Crystal  Symmetry  measured  Functional  Result
Bi2CdS4  C2/m  a = 13.12, b = 3.986, c = 14.623 Å (single crystal, 296.2 K, single-crystal X-ray diffraction, on the paper's own axes)  PBEsol  a 13.012 Å; b-axis length 3.963 Å; unit-cell parameter c 14.487 Å; ∠(a, c) 116.24 degrees
MgTa2O6  P42/mnm  a = 4.719, c = 9.2 Å (diffraction)  PBE0  a 4.722 Å; unit-cell parameter c 9.187 Å
A15 niobium-germanium  -  a = 5.174 Å (A15, neutron irradiated to 3.4e19 n/cm2, disordered, X-ray diffraction)  AM05  a 5.097 Å
1T-titanium disulfide  -  a = 3.407, c = 5.689 Å  r2SCAN+D4  a 3.414 Å; unit-cell parameter c 5.790 Å
roaldite (tetrairon nitride)  -  a = 3.78 Å (γ', N-poor limit, 5.29 mass% N)  revPBE+D3  a 3.756 Å
rutile ruthenium dioxide  -  a = 4.5, c = 3.107 Å  r2SCAN  a 4.500 Å
marcasite-type ruthenium diphosphide  Pnnm  a = 5.117, b = 5.891, c = 2.871 Å (diffraction, on the paper's own axes)  PBEsol  a 5.102 Å; b-axis length 5.869 Å; unit-cell parameter c 2.862 Å
antifluorite lithium selenide  Fm-3m  a = 6.01 Å (cF12)  PBEsol  a 5.946 Å
cubic perovskite thallium manganese chloride  Pm-3m  a = 5.02 Å (G0, cubic perovskite, 330 K)  revPBE  a 5.132 Å
EuKPSe4  P2_1/m  a = 6.847, b = 6.952, c = 9.044 Å (crystal structure refinement, on the paper's own axes)  r2SCAN  a 6.872 Å; b-axis length 6.950 Å; unit-cell parameter c 9.075 Å; ∠(a, c) 107.41 degrees
calcium hexaboride  Pm-3m  a = 4.15 Å (CaB6 type (D21))  r2SCAN+rVV10  a 4.131 Å
Pd2Ga  Pnma  a = 5.483, b = 4.056, c = 7.786 Å (295 K, diffraction, on the paper's own axes)  MS2  a 5.471 Å; b-axis length 4.043 Å; unit-cell parameter c 7.773 Å
anti-ReO3 copper nitride  -  a = 3.81 Å (D0_9)  r2SCAN  a 3.788 Å
BaTi4O9  Pmmn  a = 3.797, b = 14.532, c = 6.294 Å (X-ray powder diffraction, on the paper's own axes)  r2SCANh  a 3.776 Å; b-axis length 14.535 Å; unit-cell parameter c 6.303 Å
antifluorite sodium telluride  -  a = 7.329 Å (antifluorite)  BLYP  a 7.415 Å
eitelite Na2MgC2O6  -  a = 4.942, c = 16.406 Å (single crystal, single-crystal X-ray diffraction)  HSE06+D3  a 4.893 Å; unit-cell parameter c 16.143 Å